First-principles data

[PET-MAD-S 1.6 (machine-learned potential)] Nb₃Ta₂W₃ (Immm): softest optical mode frequency at q = 0 (negative if unstable) = 68.39 cm^-1
[DFT (PBEsol)] Ag₂PdF₃Br (Amm2): computed band gap = 0.36 eV
[TPSS] Rb2KNaCu2As2 (Pm): computed band gap = 0.89 eV
[PET-OMat-S (machine-learned potential)] PtAl₄Ga (P4/mmm): G_VRH = 43.26 GPa, Hill-averaged Young's modulus = 111.5 GPa, C11 = 146.7 GPa, C12 = 53.20 GPa, C13 = 65.26 GPa, C33 = 129.7 GPa
[hybrid DFT (HSE06)] MnRuGe (P6₃/mmc), in the unit cell of MnCoGe: electronic density of states near the Fermi level (within about 0.2 eV) = 0.266 states/eV per atom, spin polarization near EF = 17.73 %, maximum spin magnetic moment on a single atom = 3.713 Bohr magnetons
[hybrid DFT (HSE06)] CrVO4-type PVO₄ (Cmcm), 90-degree spiral spin configuration: maximum spin magnetic moment on a single atom = 1.875 Bohr magnetons [measured: PVO4 (Cmcm): ordered moment = 0.8 μB (for V, 2 K, neutron powder diffraction)]
[hybrid DFT (HSE06)] TaRuCu₃Pt (Cc): electronic density of states near the Fermi level (within about 0.4 eV) = 0.521 states/eV per atom
[DFT (PBEsol)] Pt2Au3 (R-3m), at 8 GPa: atomic volume = 15.6 Å^3/atom
[rev-vdW-DF2] Hf₂MoSe₂Te₄ (P3m1): atomic volume = 27.0 Å^3/atom
[DFT (PBEsol)] MnCo₂Al (P4₂/mmc): magnetic moment = 1.01 μB/atom [measured: MnCo2Al (Fm-3m): saturation moment per atom = 0.99 μB (polycrystal, 5 K, SQUID magnetometry)]
[DFT (PBEsol)] alpha-NiMoO₄, ε_biax = +0.8% in the (100) plane: atomic volume = 12.0 Å^3/atom
[v2-sregTM] SrNiCuSi (P63mc), -0.8% uniaxial strain along [11-20]: electronic density of states near the Fermi level (within about 0.2 eV) = 0.443 states/eV per atom